Simulation summary

I8BrCl3 (P1), (100) biaxial strain, ε = -0.75% by DD-r2SCANH → calculated smallest direct gap 2.673 eV
Ag2HgGeS2Te2 (Fmm2) by LDA → volume 26.0 Å³/atom
BaSrZrNbO6 (F-43m) by HSE06 → calculated band gap 0.00 eV
HfPtSi (Imm2) by LDA → formation energy -1.09 eV/atom
Ba2Zn4AlGaSn2 (Amm2) by r2SCAN → volume 24.0 Å³/atom
VNb4 (R-3m) by r2SCAN → resistivity times mean free path, ρλ (along c) 4.772 10⁻¹⁶ Ω m²
In3Al2As5 (R3m), +3% uniaxial strain along [0001] by MACE-MPA-0 (machine-learned potential) → energy relative to the unstrained cell 6.646 meV/atom, uniaxial stress, positive in tension 2.624 GPa
HfSnGe2O8 (Pmmm) by r2SCAN+rVV10 → electron effective mass 0.30 m_e
Sr2HfZrO6 (Cm) by r2SCAN → static dielectric constant 12.7
NaCdP (P4/nmm) by LDA → bulk modulus 47 GPa
RbBr3 (P-1) by PBEsol (remark: without LO-TO splitting) → highest zone-center phonon 166 cm-1
CaMg2ZnBi2N6 (P1) by r2SCAN → volume 15.1 Å³/atom
Cu3TaS3Te (R3m) by r2SCAN (remark: without LO-TO splitting) → highest zone-center phonon 417 cm-1
CdHg6Se5Te2 (R3m) by N12 → bulk modulus 43 GPa
TiVIr2O8 (Immm) by TM → density of states within about 0.4 eV of the Fermi level 0.419 states/eV per atom, spin polarisation near the Fermi level 21.82 %, largest spin moment on one atom 0.751 μB
ZrCoSi2 (R-3m) by HSEsol → density of states within about 0.2 eV of the Fermi level 0.403 states/eV per atom, mean Fermi velocity 5.692 10⁵ m/s, shear modulus (Hill average) 108.1 GPa, Young's modulus (Hill average) 272.1 GPa, elastic constant C11 376.3 GPa, elastic constant C12 139.0 GPa
Hf3ZrC4 (I4/mmm) by r2SCAN → volume 12.6 Å³/atom
GaAlTe2Se (Cc) by PBEsol → highest zone-centre vibration of the computed cell 383.4 cm⁻¹, energy of mixing from GaAlSe3 and GaAlTe3 in the Cc structure 3.413 meV/atom
Ba4Mg4CuAg3 (I4mm) by HSE12s → density of states within about 0.4 eV of the Fermi level 0.704 states/eV per atom, energy of mixing from BaMgCu and BaMgAg in the P4/nmm structure 2.307 meV/atom
alpha-titanium (P6_3/mmc) by optB88-vdW → volume 17.0 Å³/atom [observed: volume = 17.66 Å³/atom (diffraction)]
Ga4BiAs3 (P-43m) by HSE06 → calculated band gap 0.32 eV
BeCu2Br4 (I-42m) by r2SCAN (remark: without LO-TO splitting) → highest zone-center phonon 466 cm-1
ScAlN2 (P3m1), (0001) biaxial strain, ε = -2.4% by PET-OMAD-S (machine-learned potential) → energy relative to the unstrained cell 10.29 meV/atom, mean in-plane stress, positive in tension -6.035 GPa
MgAs2 (I4_122) by PBEsol+D3(BJ) (remark: doubtful: it includes the strain energy of another functional's geometry) → formation energy -0.24 eV/atom
NiIr2 (P-3m1) by HSE06 → magnetic moment 0.35 μB/atom
Hg3BiClI2 (Pm) by HSE06 → formation energy -0.37 eV/atom
Ga3B2Bi5 (I-4m2) by PET-OMAD-S (machine-learned potential) → formation energy 0.44 eV/atom
yttrium scandate (Imma) by PBEsol → formation energy -3.57 eV/atom
YScAlN3 (P3m1), +2% [0001] uniaxial strain by LAK → hole mass (harmonic mean over directions) 0.455 m_e, energy relative to the unstrained cell 6.010 meV/atom, uniaxial stress, positive in tension 8.347 GPa
WRu3Al2 (P4/mmm), (100) biaxial strain, ε = +1% by r2SCAN+SOC → volume 14.0 Å³/atom
PbZnSeTe (P3m1) by HSE06 → formation energy -0.49 eV/atom
Mg2NiN2 (C2/m) by r2SCAN → density of states within about 0.2 eV of the Fermi level 0.132 states/eV per atom